Computed values

RbK7ZnSn [P3m1]; r2SCAN; electrical resistivity due to phonon scattering at 300 K in the direction of highest conductivity, calculated with r²SCAN: 4.82 μΩ cm; r2SCAN electrical resistivity anisotropy ratio (max/min): 30.43; phonon contribution to the resistivity at 77 K (Ziman formula, r2SCAN meta-GGA): 1.59 μΩ cm; phonon-limited temperature coefficient of resistivity α (r2SCAN, 300 K): 0.341 % per K; r2SCAN Drude scattering time τ at 300 K: 70.5 fs; unscreened plasma frequency ωp from the r²SCAN functional: 3.12 eV
TlBi(IO3)4 [P21212]; HSE06; calculated bandgap: 3.06 eV
YTlSe2 [R-3m]; evGW0 from PBE; smallest direct gap from eigenvalue self-consistent GW0: 3.16 eV
LuTlNa2O4 [P2/c]; r2SCAN; compression modulus: 82 GPa
Sn2Cu2YLu [P3m1]; r2SCAN; magnetization M: 0.00 Bohr magnetons per atom
Ga2Zn [P4/mmm]; PBE; cell volume per atom: 18.2 Å³/atom
Nd3GdB4O12 [P1]; r2SCAN (remark: 4f levels left out); calculated bandgap: 4.52 eV
Hf2Sc3KCs2S10 [Cm]; r2SCAN+rVV10; density ρ: 3.88 g/cm^3; energy relative to competing phases: -3 meV atom⁻¹; cohesive energy (E_coh): 5.31 eV per atom
TaKN2 [I-42d], gap: own, wavelength: 589, thickness: 500; r2SCAN with independent particles and r2SCAN's gap; polarization anisotropy of the absorption onset: 0.23 eV; optical absorption coefficient α at 589 nm: 0.00 per μm; theoretical maximum solar cell efficiency for a film 500 nm thick: 3.2 %; IPA optical dielectric constant: 5.38; V-number: 8.6
Ta3O7F [Cmm2]; HSE06+D3; magnetization M: 0.00 Bohr magnetons per atom
Ga2ZnP4 [C2221]; r2SCAN; density ρ: 3.81 g/cm^3; energy relative to competing phases: 130 meV atom⁻¹; cohesive energy (E_coh): 3.27 eV per atom
fluorite-type barium chloride; HSE06; calculated smallest direct band-gap energy Eg,dir: 6.94 eV
RbAuI4O12 [C2]; r2SCAN; cell volume per atom: 17.0 Å³/atom [expt.: volume 16.34 Å³/atom (293 K, diffraction)]
CsRu2As2 [I4/mmm]; r2SCAN; E_f: -0.49 eV per atom
BeTe [F-43m]; r2SCAN's harmonic phonons, and in part a learned potential's expansion of a structure that it relaxed and DFT didn't; ΔEg(ZPR) with r²SCAN phonons: -82 meV; Eg(300 K) − Eg(static) with r2SCAN phonons: -128 meV; temperature coefficient of the bandgap dE_g/dT around 300 K using r2SCAN phonons: -0.250 meV/K
PbTi2C [P63/mmc]; r2SCAN; density ρ: 8.39 g/cm^3; energy relative to competing phases: -32 meV atom⁻¹; cohesive energy (E_coh): 5.62 eV per atom; electronic DOS g(EF): 0.52 per eV per atom [expt.: density 8.55 g/cm³ (theoretical density from lattice parameters)]
Ni5Sr2Si3 [Ibam]; r2SCAN+rVV10, from the Fermi surface; ⟨ħω_p⟩: 3.17 eV
1T-SnSe2 [P-3m1]; r2SCAN+rVV10; calculated EP at the smallest direct gap: 0.21 eV; calculated blueshift of the optical absorption onset from the electronic band gap: 0.57 eV
IrMgB [P6222]; r2SCAN; density ρ: 9.73 g/cm^3; energy relative to competing phases: 141 meV atom⁻¹; cohesive energy (E_coh): 5.37 eV per atom; electronic DOS g(EF): 0.16 per eV per atom
PtBa2 [R-3m]; PBEsol; resistivity anisotropy ρ_max/ρ_min: 1.22; electrical resistivity due to phonon scattering at 300 K along the least resistive direction: 21.32 μΩ cm; ρ(300 K) for 8 nm × 8 nm wire: 63.6 μΩ cm; Drude relaxation time at 300 K: 31.9 fs; DFT-PBEsol intraband plasma frequency: 2.60 eV; electron-phonon resistivity at 77 K in the Ziman approximation: 5.22 μΩ cm
TlAlO2 [I-42d]; a calculation of effective masses (r2SCAN on HSE06's structure, without spin-orbit coupling); r²SCAN mean hole effective mass mh*: 1.81 m0; electron effective mass for density of states calculations: 1.59 m0; effective electron mass mn* in the direction of lowest mass: 0.50 m0; heaviest principal electron mass: 1.04 m0; splitting between the lowest and next conduction bands at the conduction band minimum: 1.38 eV; hole DOS mass: 5.26 m0
LaTe2O5Cl [Amm2]; DD-r2SCANH with spin-orbit coupling; calculated bandgap: 4.71 eV
LiNbO3-type ZnSnO3 [R3c]; a calculation of effective masses (r2SCAN on HSE06's structure, without spin-orbit coupling); smallest principal effective mass of holes: 2.76 m0; hole effective mass in the heaviest direction: 6.20 m0; splitting between the top two valence bands at the VBM: 0.00 eV; minimum vertical separation between the two lowest conduction bands near the CBM (r2SCAN): 4.44 eV; minimum energy spacing between the highest and second-highest valence bands near the band edge: 0.00 eV
MoNbSi4 [F222]; PBEsol; density ρ: 6.01 g/cm^3; electronic DOS g(EF): 0.50 per eV per atom